Calculated properties

| crystal | symmetry | system | method | remark | result | experimental value |
|---|---|---|---|---|---|---|
| tetragonal Zn3Cr2Li3 | P4mm | (001) biaxial strain, ε = +0.5% | SevenNet-l3i5 (machine-learned potential) | doubtful: it relaxed to a cell whose proportions differ from the given one's by over 8% | average volume per atom 15 Å³/atom | - |
| trigonal Al3AsBi2 | P3m1 | lattice fixed to that of Al3AsSb2 | PET-OMat-S (machine-learned potential) | - | lowest zone-centre optic mode frequency (negative when imaginary) 28.10 1/cm | - |
| GeSi2 | Cm | -1% uniaxial strain along [010] | PBEsol | - | strain energy 0.978 meV per atom; uniaxial normal stress (compression negative) -1.519 GPa | - |
| orthorhombic NbTaV2O8 | C222 | (001) biaxial strain, ε = -1.5% | SevenNet-0 (machine-learned potential) | - | strain energy 2.693 meV per atom; mean biaxial stress (tension positive) -2.241 GPa | - |
| BeZnSeTe | Pmm2 | - | PBE+D3(BJ) | - | density 5.243 g/cm3; average nearest-neighbour interatomic distance 2.464 Å; a-axis lattice constant 3.929 Å; cell length b 3.956 Å; cell parameter along the c axis 5.724 Å; ⟨d⟩ from the Be site to its 8 NNs 2.644 Å | - |
| δ1-MoN | - | - | rSCAN | doubtful: it includes the strain energy of another functional's geometry | ΔE relative to P63mc 102.0 meV per atom | - |
| BiSb5Se3Te6 | - | two-dimensional structure, +1.5% uniaxial strain along the shortest lattice vector | PBEsol | - | lateral strain ε_lat (in-plane) -0.361 % | - |
| tetragonal TiHfO4 | P-4m2 | - | PW91 | - | average volume per atom 11 Å³/atom | - |
| hexagonal Zn2PH | P-6m2 | - | SevenNet-l3i5 (machine-learned potential) | without LO-TO splitting | maximum zone-center phonon frequency (no LO-TO splitting) 325 1/cm | - |
| monoclinic InSe | C2/m | - | r2SCAN+rVV10 | - | computed smallest valence-to-conduction band gap at the same k-point 1.567 eV | InSe (hexagonal layered): smallest direct gap 1.4 eV |
| YScGaN3 | P3m1 | -2% biaxial strain in the (0001) plane | revPBE | - | computed bandgap energy 0.8 eV | - |
| C15b Laves phase SnCu4Mg | - | - | SevenNet-0 (machine-learned potential) | - | average volume per atom 15 Å³/atom | - |
| 2H-WSe2 | - | (0001) biaxial strain, ε = -0.75% | GFN1-xTB (tight binding) | - | lowest zone-centre optic mode frequency (negative when imaginary) 24.25 1/cm | - |
| tetragonal Al2RhIr | P4/mmm | (001) biaxial strain, ε = +2% | LDA | - | average volume per atom 13 Å³/atom | - |
| monoclinic Zn3HgS4 | Pm | (010) biaxial strain, ε = +1% | r2SCAN | - | computed bandgap energy 1.5 eV | - |
| cubic TiSrO3 | Pm-3m | at 8 GPa | PET-MAD-S 1.6 (machine-learned potential) | - | average volume per atom 11 Å³/atom | TiSrO3 (Pm-3m) at ambient pressure: volume 11.85 Å³/atom (diffraction) |